With PBE0@PBE, we obtain for magnesium zinc oxide (MgZn3O4) [P3m1, no. 156] a calculated lowest direct band-gap energy E_dir of 3.744 eV. Experimentally, MgZn3O4 (alloy, P63mc) has a band gap of 3.83 eV (film, optical absorption).